Q: What does HISS give for H_O (one H on an O site) in amorphous Ga₂O₃ (site mean) (remark: a learned potential made the glass; not checked against measurements)?
A: The lowest activation energy for one-step transfer of H from metal to oxygen forming OH, charge +1 is 1.54 eV and the lowest saddle-point energy relative to the initial site for one H hop between metals, q = +1 is 1.75 eV.

Task: estimate the r²SCAN+rVV10 result for a gain peak (mostly the O-H stretch of weakly hydrogen-bonded OH bonded to two Al) in the infrared difference spectrum (after less before, reacting groups only, field normal to the surface, 20 cm-1 line width) of the step O-H* + O-HfCl3* → (O)2HfCl2* + HCl (earlier: HfCl4 binds at O-H and loses Cl as HCl) on hydroxylated α-Al2O3(0001), with 15.3 bridging OH per nm² (1.4 nm² cell) (remark: such values missed their lab check in r2SCAN+rVV10; the product may have lower forms).
Answer: harmonic vibrational frequency 3607 cm^-1

Q: What does RPBE give for Cd on Ti's site in α-Ti [P63/mmc] (remark: the same calculation in PBEsol missed its lab check)?
A: The P_min, lowest principal value of the elastic dipole tensor Pij (P > 0 for expansion) is 1.3 eV, the intermediate principal elastic dipole component (sign convention: positive = expansive) is 1.3 eV and the maximum eigenvalue of the elastic dipole tensor Pij (positive = expansive) is 3.7 eV.

Task: estimate the r²SCAN+rVV10 result for monoclinic (P21/c) HfO2 with La on 6.25% of the cation sites, Y on 6.25% of the cation sites and compensating vacancies on 3.12% of the O sites (stress-free, one quasi-random Hf28La2Y2O62 cell) (remark: not checked against measurements).
Answer: computed bandgap (counting any defect levels) 3.9 eV

Q: What does r²SCAN on r²SCAN+rVV10 geometries give for a surface Zr atom (bonded to 6 O, and to Cl of the adsorbate; 1.2 Å below the adsorbate-free surface's top heavy atom; one of 4 alike) beside the adsorbed product of the step HfCl4 → HfCl3* + Cl* on pristine monoclinic ZrO₂(1̄11) (adsorbed at an areal density of 0.75/nm²) (remark: the product may have lower forms)?
A: The Zr Bader charge (ground state) is 2.62 e, the Zr Bader charge (core-hole state, incl. hole charge) is 2.65 e and the max–min spread in initial-state Zr 3d5/2 chemical shifts among like atoms is 0.36 eV.

Task: estimate the r²SCAN result for a Ga atom (with a share of the trapped electrons; neighbours O at 1.86, 1.91 and 1.92 Å; nearest metal Ga at 2.40 Å; 3.16 Å from the defect) at interstitial H (charge -1; as a hydroxyl; nearest metals Zn at 2.5 Å, Ga at 2.5 Å, Ga at 2.6 Å, Ga at 2.8 Å and Ga at 3.2 Å) in amorphous multicomponent oxide with In, Ga and Zn cations in a mole ratio of 2:3:1 (remark: such values missed their lab check; a learned potential made the glass; metals trap two of the electrons, and in HSE06 such forms are almost never as stable as charge +1).
Answer: ⁷¹Ga quadrupole coupling C_Q (eQV_zz/h) -26.0 MHz and ηQ 0.18

Task: estimate the ωB97M-V//ωB97X-D3(BJ) result for the gas-phase ion-pair formation e⁻ + NH2 → NH⁺ + H⁻ + e⁻ (remark: not checked against measurements; a ground state's spin is unsure).
Answer: Eth (thermochemical, 0 K) 16.64 eV

Task: estimate the HSE06-D3(BJ)//r²SCAN+rVV10 result for the etch step (*N)3SiF + HF(g) + NH3(g) → (*N)2SiF2 + *NH + NH3(g) (HF breaking the Si-N back bond, with NH3 as the proton's relay) on amorphous Si₃N₄ slab bearing 4.3 NH₂ and 4.3 NH per square nanometer of surface (1.16 nm² slab cell, reaction at the Si with starting bonds of 1.61 Å to F and 1.74, 1.74 and 1.75 Å to N, of which the 1.74 Å one is cleaved) (remark: its edge-sharing tetrahedra may be unusually reactive; one patch of a glass that a learned potential made; one site of one small amorphous model; the surface is metastable, as it has a lower form).
Answer: computed HOMO–LUMO gap of the thin slab after the step (including surface states, any gaseous product removed) 4.72 eV, E_HOMO − E_vac of the slab (after the step, any gaseous product desorbed) -5.54 eV and E_LUMO − E_vac of the slab (after the step, any gaseous product desorbed) -0.82 eV

Task: estimate the ωB97M-V//ωB97X-D3(BJ) result for the gas-phase dissociation IrCp(thf)⁺ → Ir(thf) + Cp⁺ (thf: tetrahydrofuran) (remark: not checked against measurements; includes a large, rough spin-orbit shift; a ground state's spin is unsure).
Answer: fragmentation energy at 0 K 6.56 eV

Task: estimate the scalar-relativistic Hartree-Fock result for the isolated neutral Li–Ir diatomic system (zero of energy at infinitely separated atoms, lowest electronic state obtained) (remark: not checked against measurements; lacks spin-orbit coupling, which matters here).
Answer: potential energy of interaction with the atoms 1.3 Å apart 8.280 eV, potential energy of interaction with the atoms 1.4 Å apart 5.629 eV, potential energy of interaction with the atoms 1.5 Å apart 3.847 eV, potential energy of interaction with the atoms 1.6 Å apart 2.574 eV, potential energy of interaction with the atoms 1.8 Å apart 0.908 eV and potential energy of interaction with the atoms 2 Å apart -0.011 eV

Q: What does RPBE ΔSCF on r²SCAN+rVV10 geometries give for a surface Mo atom (bonded to 10 Mo, and to F of the adsorbate; level with the adsorbate-free surface's top heavy atom; one of 6 alike) beside reacted NF3 (split into N (on Mo) and 3 × F (on Mo)) on bare Mo(110) (coverage 0.89 per nm²) (remark: its lab check passed, but had no case like this; other products may be lower)?
A: The Mo 3d5/2 binding energy (referenced to the Fermi level, calibrated to one measured line) is 227.81 eV and the Mo 3d5/2 relative binding energy (substrate line set to zero) is -0.08 eV.

Q: What does optB88-vdW//rev-vdW-DF2 give for Ni(CO)4 adsorbed on Si-terminated NiSi2(111) (remark: the same calculation in rev-vdW-DF2 missed its lab check on binding energies)?
A: The free energy of adsorption with harmonic vibrational contributions at 200 °C and 10 Pa is 0.71 eV, the free energy of adsorption with harmonic vibrational contributions at 300 °C and 10 Pa is 0.95 eV and the free energy of adsorption with harmonic vibrational contributions at 400 °C and 10 Pa is 1.18 eV.

Q: What does transition-state theory on PBEsol with r²SCAN+rVV10's prefactor give for an O adatom on Cu(111) (remark: the same calculation in r2SCAN+rVV10 missed its lab check on barriers)?
A: The site-to-site jump frequency per path along the easiest direction at 25 °C is 1.6e+06 s⁻¹, the site-to-site jump frequency per path along the easiest direction at 100 °C is 3.7e+07 s⁻¹, the site-to-site jump frequency per path along the easiest direction at 250 °C is 1.3e+09 s⁻¹ and the site-to-site jump frequency per path along the easiest direction at 400 °C is 9.2e+09 s⁻¹.

Q: What does r²SCAN molecular dynamics give for the recoil ejection of H from the surface of Si(111):H (1 H on each outermost Si) (PKA: outermost H with 1 H–Si bond to the surface, E_PKA = 3.642 eV, direction: outward normal, cell: 1.15 nm², temperature: 0 K, one trajectory)?
A: The H rise (t = 2.16 fs) is 0.53 angstrom, the H rise (t = 5.06 fs) is 1.05 angstrom, the H rise (t = 9.53 fs) is 1.57 angstrom and the H rise (t = 14.91 fs) is 2.01 angstrom.

Q: What does r²SCAN give for a Ga atom (neighbours O at 1.86, 1.90, 1.95 and 1.99 Å; H at 1.72 Å; nearest metal Ga at 3.00 Å; 1.72 Å from the defect) at an O vacancy holding two H (charge +2; as one H on metal and a hydroxyl; the missing O was bonded to 2 In and 2 Ga; nearest metals Ga at 1.8 Å, In at 2.0 Å, Ga at 2.4 Å, In at 2.6 Å and In at 3.7 Å) in amorphous InGaZnO₄ quenched at 270 K/ps (remark: such values missed their lab check; a learned potential made the glass)?
A: The ⁷¹Ga quadrupole coupling C_Q (eQV_zz/h) is 15.3 MHz and the ηQ is 0.57.

Task: estimate the rev-vdW-DF2 result for Ta₅B₆ [Cmmm].
Answer: mean atomic volume 11 Å^3/atom
When it is measured, the volume is 10.61 Å³/atom (diffraction).